Computed values

* ZnN6 [No. 5]: DFT (r2SCAN) mean atomic volume 13.9 Å^3/atom
* RhCu3Pd2 [No. 123]: DFT-PBEsol mean atomic volume 12.9 Å^3/atom
* Cu2NiSn [No. 160], pressurized to 2.5 GPa: PET-OMat-S (machine-learned potential) mean atomic volume 13.6 Å^3/atom [experiment: Cu2NiSn (Fm-3m) at ambient pressure: volume = 13.26 Å³/atom (diffraction)]
* FeIr3 [No. 194]: PET-OMat-S (machine-learned potential) (remark: not the ground state) mean atomic volume 13.9 Å^3/atom
* C4H8N3O4P [No. 1]: MACE-MPA-0+D3(BJ) (machine-learned potential) mean atomic volume 10.0 Å^3/atom [experiment: volume = 9.61 Å³/atom (293 K, diffraction)]
* WRh [No. 51]: N12 mean atomic volume 14.6 Å^3/atom
* Ag2Zn5Al [No. 55], under biaxial strain of +2% in the (010) plane: SevenNet-l3i5 (machine-learned potential) mean atomic volume 16.2 Å^3/atom
* orthorhombic I: PBEsol+D3(BJ) mean atomic volume 35.7 Å^3/atom [experiment: volume = 42.63 Å³/atom (diffraction)]
* Zr3VIn2C2 [P3m1]: vdW-DF3-opt1 mean atomic volume 16.8 Å^3/atom
* Ge2Te5 [No. 12]: PET-OMat-S (machine-learned potential) mean atomic volume 33.6 Å^3/atom
* InAlO3 [No. 161], under biaxial strain of -1% in the (0001) plane: SCAN mean atomic volume 10.0 Å^3/atom
* Sc2In2SbTe3 [Imm2]: PET-OMat-S (machine-learned potential) mean atomic volume 29.8 Å^3/atom
* Sr4Ni3PdIn4 [No. 6]: SevenNet-l3i5 (machine-learned potential) mean atomic volume 24.4 Å^3/atom
* YZr8 [No. 191]: DFT-PBEsol mean atomic volume 23.0 Å^3/atom
* In4Al3P6As [No. 160]: DFT-PBEsol mean atomic volume 23.6 Å^3/atom
* Ba2MgMoO6 [No. 225]: DFT (r2SCAN) mean atomic volume 13.3 Å^3/atom
* AgIn2Br7 [No. 166]: DFT (r2SCAN) mean atomic volume 29.5 Å^3/atom
* Au2InBi2 [No. 11]: DFT-PBEsol mean atomic volume 25.7 Å^3/atom
* MnZnCu2Te4 [P-42m]: DFT (r2SCAN) (remark: not the ground state) mean atomic volume 25.9 Å^3/atom
* Mn4Al4Si3Ge [No. 107], spin-paired calculation: DFT (r2SCAN) mean atomic volume 13.9 Å^3/atom
* CaCu2In [R-3m]: DFT (LDA) mean atomic volume 19.4 Å^3/atom
* CdZn [No. 221]: PET-OMat-S (machine-learned potential) mean atomic volume 19.9 Å^3/atom
* InSn2Sb3 [No. 8]: DFT-PBEsol mean atomic volume 34.1 Å^3/atom
* Au5Cd [No. 189]: OFR2 mean atomic volume 17.5 Å^3/atom